Calculated properties

WTiS₄ (Imma) (at 15 GPa) was studied in r²SCAN, where its atomic volume equals 15.9 A^3/atom.

ordered Si₁.₅Ge₀.₅C (P3m1) (at 6 GPa) was studied in SCAN, where its atomic volume equals 12.5 A^3/atom.

InAlPSb (Pmm2) was studied in PET-MAD-S 1.6 (machine-learned potential), where its atomic volume equals 27.2 A^3/atom.

MgScTe₂I (P2/m) was studied in GGA-PBE, where its atomic volume equals 31.3 A^3/atom.

Within r²SCAN, Cu₂InGaO₄ (Imm2) is found to have an atomic volume of 12.3 A^3/atom.

Mg₂Cd₃Zn₃O₈ (P3m1) was studied in SevenNet-0 (machine-learned potential), where its atomic volume equals 14.0 A^3/atom.

MgHfH₃ (Cmcm) was studied in GGA-PBEsol, where its atomic volume equals 10.1 A^3/atom.

TiWCN (R3m) (at 6 GPa) was studied in r²SCAN, where its atomic volume equals 9.9 A^3/atom.

Within DFT-LDA, epsilon-indium monoselenide (P6̄m2) (-2.4% biaxial strain in the (0001) plane) is found to have an atomic volume of 27.4 A^3/atom.

Within PET-MAD-S 1.6 (machine-learned potential), V₂W₃N₅ (P6̄m2) (+2.4% uniaxial strain along [0001]) is found to have an atomic volume of 9.7 A^3/atom.

Within GGA-PBE, Mo₅Ge₃ (I4/mcm) is found to have an atomic volume of 15.3 A^3/atom.

Within GGA-PBE, TaRu₁₁ (R32) is found to have an atomic volume of 14.1 A^3/atom.

Within GGA-PBE, TiTaGe₂Si₂ (F222) is found to have an atomic volume of 15.5 A^3/atom.

Within PET-OMat-S+D3(BJ) (machine-learned potential), Ba₂SrTi₃O₉ (P4mm) (+2.4% biaxial strain in the (001) plane) is found to have an atomic volume of 13.0 A^3/atom.

Within DFT-LDA, HfSiC2 (Cm) (-1% biaxial strain in the (001) plane) is found to have an atomic volume of 11.5 A^3/atom.

Mg₂CdPI₂Cl (P4/mmm) (-1% uniaxial strain along [001]) was studied in PET-OMAD-S (machine-learned potential), where its atomic volume equals 25.6 A^3/atom.

Within GGA-PBEsol, Rb₅AgTe₃ (P6̄2m) (at 2 GPa) is found to have an atomic volume of 39.8 A^3/atom.

KLaHf₂O₆ (I4̄2m) was studied in MACE-MPA-0 (machine-learned potential), where its atomic volume equals 13.8 A^3/atom.

ZrTeSe₅ (Amm2) was studied in GGA-PBEsol, where its atomic volume equals 32.0 A^3/atom.

Mg3BiPAs2 (P-6m2) was studied in MACE-MPA-0 (machine-learned potential), where its atomic volume equals 29.8 A^3/atom.

Ga2PAs (Pm) was studied in DFT-LDA, where its atomic volume equals 20.8 A^3/atom.

Experimentally, GaAs (F-43m) has a volume of 22.59 Å³/atom (diffraction). Within RPBE, SC16 gallium arsenide (Pa3̄) is found to have an atomic volume of 22.7 A^3/atom.

CsGeI₂Br (Pmmm) (-1% uniaxial strain along [100]) was studied in GGA-PBE, where its atomic volume equals 40.4 A^3/atom.

Within SevenNet-l3i5+D3(BJ) (machine-learned potential), orthorhombic lithium indium diselenide is found to have an atomic volume of 25.8 A^3/atom.